First-principles data

MoPt$_{3}$ (I4/mmm, #139) by MACE-MPA-0 (machine-learned potential) -> volume per atom 15.4 Å³/atom
CdMgS$_{4}$Zn$_{2}$ (P3m1, #156) by PET-OMat-S+D3(BJ) (machine-learned potential) -> volume per atom 21.5 Å³/atom
tetragonal Si$_{2}$Y, biaxially strained by +1% in the (001) plane by r²SCAN -> lattice parameter along the a axis 4.017 Å, c 14.34 Å, theoretical density 4.165 g/cm³, average distance from each atom to its closest neighbor 2.589 Å, minimum first-shell distance around Y 3.079 Å, largest Y–ligand distance in the first coordination shell 3.127 Å [experiment: unstrained Si2Y (alpha-ThSi2 type, I41/amd): a = 4.04, c = 13.42 Å; unstrained Si2Y (tetragonal, I41/amd): density 4.39 g/cm³ (theoretical density)]
AlRbSe$_{2}$ (R$\bar{3}$m, #166) by r²SCAN -> ΔH$_{f}$ -1.15 eV atom⁻¹
BaPb$_{3}$S$_{6}$Sr$_{2}$ (C2/m, #12) by PET-MAD-S 1.6 (machine-learned potential) -> ΔH$_{f}$ -1.58 eV atom⁻¹
AlBaCdPt$_{2}$ (I$\bar{4}$m2, #119) by r²SCAN+D3(BJ)-ATM -> ΔH$_{f}$ -0.73 eV atom⁻¹
RuAuF6 (R-3) by r²SCAN+rVV10 (remark: not the ground state) -> total magnetic moment per atom 0.38 Bohr magnetons per atom
BN$_{3}$Zr$_{4}$ (Pm$\bar{3}$m, #221) by RPA@r²SCAN -> ΔH$_{f}$ -1.58 eV atom⁻¹
MnGa2Se4 (I-4), -1.2% biaxial strain in the (001) plane by PET-OMat-S (machine-learned potential) -> strain energy per atom 0.975 meV atom⁻¹, ⟨σ$_{∥}$⟩ (tension positive) -0.511 GPa
wurtzite BeO (P63mc) by HSE06+BSE -> exciton binding energy (lowest direct state) 0.664 eV, energy of the lowest optically active exciton 8.920 eV, real part of the complex refractive index at 589 nm with excitonic effects 1.791 [experiment: exciton binding energy 175 meV, or 0.175 eV (wurtzite), refractive index 1.719 (hexagonal, 293 K)]
AgLaOSe (P4/nmm, #129), under uniaxial strain of -2% in the [001] direction by r²SCAN (remark: without LO-TO splitting) -> highest optical phonon frequency at Γ 433 cm^-1
BiO$_{8}$ScV$_{2}$ (I$\bar{4}$m2, #119) by PBEsol -> polycrystalline longitudinal elastic wave velocity v$_{l}$ 6.142 km s⁻¹, aggregate shear-wave velocity V$_{S}$ 2.937 km s⁻¹, Debye temperature (elastic) 418.8 K
CdGeSe$_{4}$Zn (I$\bar{4}$, #82) by LDA -> B$_{0}$ 39 GPa
Co$_{3}$CuMnZr (R3m, #160) by PBEsol+DMFT -> long-time d-shell moment in the paramagnet (maximum over sites) 2.585 μ_B, largest unscreened (instantaneous) d-shell local moment 3.006 μ_B
MgO$_{4}$Ru (Pnc2, #30) by r²SCAN+SOC -> density of states within about 0.4 eV of the Fermi energy 0.617 states/eV per atom
MgNi$_{4}$Sc (F$\bar{4}$3m, #216) by LDA -> density of states within about 0.4 eV of the Fermi energy 0.838 states/eV per atom
CsSeTeY (R3m, #160) by MS-B86bl -> average electron effective mass 0.52 mₑ
Se$_{2}$V$_{3}$ (I4/mmm, #139) by vdW-DF-cx -> density of states within about 0.2 eV of the Fermi energy 0.658 states/eV per atom
MgGa2SiN4 (I-42m) by GW (G0W0@r²SCAN) -> calculated E$_{gap}$ 4.52 eV
Ba$_{2}$PbSSrTe$_{3}$ (Pm, #6) by LDA (VWN) (remark: doubtful: it includes the strain energy of another functional's geometry) -> ΔH$_{mix}$ relative to Ba$_{2}$SrPbTe$_{4}$ (P2/m) and Ba$_{2}$SrPbS$_{4}$ (P2/m) 24.53 meV atom⁻¹
BaRu2GeAs (I4mm) by PET-OMat-S (machine-learned potential) -> volume per atom 21.9 Å³/atom
Cs2MgCl4 (I4/mmm), on the lattice of Cs2CdCl4 by MN12-SX -> calculated E$_{gap}$ 5.15 eV
HfV3Ru4 (P4/mmm) by HSE06 -> calculated E$_{gap}$ 0.00 eV
CrB-type BNb, biaxially strained by +4.5% in the (010) plane by HSE06 -> volume per atom 12.1 Å³/atom [experiment: unstrained BNb (Cmcm): volume 11.39 Å³/atom (diffraction)]